| formula | space group | experiment | theory | magnetization M [μB per atom] |
|---|---|---|---|---|
| tetragonal In2CrBr4 | No. 139 | - | r2SCAN+U+rVV10 | 0.57 |
| rhombohedral K2Co3AcF12 | No. 148 | - | r2SCAN+U | 0.56 |
| orthorhombic SrGdCuSe2S | No. 63 | - | DFT (r2SCAN) | 0.00 |
| UMn2Ge2 | I4/mmm | net moment 1.2 μB/atom (roughly, at a low temperature, by pulsed-field magnetisation, on a single crystal) | DFT (r2SCAN) | 0.00 |